Simulation summary

CdTe (P6422) was studied in r²SCAN, where its r2SCAN high-frequency relative permittivity equals 9.93. Experiment gives CdTe (F-43m) an electronic permittivity of 7.1.
Within r²SCAN, BiCuSnO2S (P4/nmm) is found to have a r2SCAN high-frequency relative permittivity of 9.17.
Within r²SCAN, CsZn4(BO3)3 (P2/c) is found to have a r2SCAN high-frequency relative permittivity of 2.87.
Within r²SCAN, olivine Mg2SiO4 is found to have a r2SCAN high-frequency relative permittivity of 2.73.